In the lab, unstrained Nb3Si (Pm-3n) shows a band gap of 0 eV (a metal, no gap). rSCAN predicts that A15 Nb₃Si (under biaxial strain of +2.4% in the (111) plane) has a theoretical band gap of 0.0 eV.